K2SnSi3O9 in R3 was studied in r2SCAN, where its atomic volume equals 14.8 A^3/atom. As measured, K2SnSi3O9 (P63/m) has a volume of 13.75 Å³/atom (diffraction). Within r²SCAN + spin-orbit coupling, C6H18N2O6S2Zn in C2/c is found to have a r2SCAN-calculated gap including spin-orbit effects of 5.24 eV. Within r²SCAN+U, K2NiWO2(PO4)2 in P41212 is found to have an electron effective mass in the ab plane of 8.5 m_0 and an electron effective mass along c of 6.4 m_0. Within r2SCAN, intermetallic Ba2Ca3Al5Sn in P-6m2 is found to have an average volume of barium atoms by Bader partitioning of 30.4 Å3, an average volume of calcium atoms by Bader partitioning of 16.3 Å3, an average volume of aluminum atoms by Bader partitioning of 28.0 Å3 and an average volume of tin atoms by Bader partitioning of 58.6 Å3. lithium tungsten oxide (Li6WO6) in R-3 was studied in HSE06, where its computed E_gap equals 4.96 eV. Within r²SCAN+rVV10, NpCCl in C2/m is found to have a conduction-band mass along the layers of 1.0 m_0, a DOS effective mass md* of the conduction band of 2.9 m_0, a conduction band effective density of states Nc at 300 K of 1.2e+20 per cm³, a ΔE to next CB (same spin) of 0.38 eV, a valence-band hole effective mass of 3.1 m_0 and an in-plane effective mass of holes of 2.2 m_0. Within r²SCAN+rVV10, C14H12BClN2O2 in C2/m is found to have a size of the O NMR quadrupolar coupling CQ of 5.85 MHz, a highest O NQR frequency of 1.75 MHz, a main component Vzz of the EFG tensor at N of -8.24 ×10²¹ V/m², an asymmetry parameter η of the N EFG tensor of 0.18, a size of the N NMR quadrupolar coupling CQ of 4.07 MHz and a highest N NQR frequency of 3.24 MHz. Within r2SCAN, Rh in Cmcm is found to have an average Bader charge of Rh of 0.00 e.